Computed values

Task: estimate the PBE result for HfZrSi<sub>2</sub>O<sub>8</sub> (#119).
Answer: conduction-band effective mass 1.89 m₀

Task: estimate the PBEsol result for EuSi<sub>3</sub> (#123).
Answer: calculated band gap E<sub>g</sub> 0.0 eV

Q: What does PBE give for PdPtGe (#6) ((010)-plane biaxial strain: -0.8%)?
A: The lattice parameter a is 6.688 Å, the cell length b is 3.588 Å, the c-axis length is 6.726 Å, the density is 13.29 g/cm³, the average nearest-neighbor distance is 2.531 Å and the shortest Pt–X distance (X in the first shell) is 2.472 Å.

Q: What does HSE06@PBE give for SiGeC<sub>14</sub> (#44) ((001)-plane biaxial strain: -1.5%)?
A: The calculated band gap E<sub>g</sub> is 2.3 eV.

Task: estimate the r2SCAN result for HfZr2TiO8 (P2) (+1.5% shear strain between [010] and [001]).
Answer: conduction-band effective mass 0.94 m₀

Q: What does r2SCAN give for Sc2O3 (R-3c)?
A: The single-crystal elastic constant C33 is 265.4 GPa and the single-crystal elastic constant C44 is 92.88 GPa.

Task: estimate the MACE-MPA-0 (machine-learned potential) result for Ni<sub>2</sub>GeSi (#11) ((100)-plane biaxial strain: -0.8%).
Answer: strain-induced change in total energy 0.852 meV atom⁻¹ and mean in-plane stress σ<sub>∥</sub> (positive = tensile) -1.325 GPa

Task: estimate the r2SCAN result for Heusler Ru<sub>2</sub>MnSn (remark: not the ground state).
Answer: single-crystal elastic constant C12 151.7 GPa, single-crystal elastic constant C44 124.7 GPa, largest atomic spin magnetic moment 3.546 μB, Poisson's ratio (Voigt–Reuss–Hill average) 0.283, longitudinal wave velocity of the polycrystalline aggregate 5.706 km/s and aggregate shear-wave velocity V<sub>S</sub> 3.138 km/s
Measurements on it find an ordered moment of 3.4 μB (for Mn, 15 K, neutron powder diffraction).

Task: estimate the MACE-MPA-0 (machine-learned potential) result for LiCrS2 (C2/m) (-0.5% uniaxial strain along [001]).
Answer: atomic volume 16 Å³/atom
Experimentally, unstrained LiCrS2 (P-3m1) has a volume of 15.57 Å³/atom (diffraction).

Task: estimate the HSE06@PBE result for a sheet of NaBiCl4.
Answer: VBM depth below vacuum 8.1 eV

Q: What does PBE+U give for CaTi<sub>2</sub>CrO<sub>7</sub> (#11)?
A: The E<sub>form</sub> is -3.1 eV atom⁻¹.

Q: What does PBEsol give for L12 Ni<sub>3</sub>Ge (#221) (at the lattice parameters of Ni<sub>3</sub>Mn)?
A: The average nearest-neighbor distance is 2.478 Å and the average distance from the Ge site to its 12 nearest neighbors is 2.478 Å.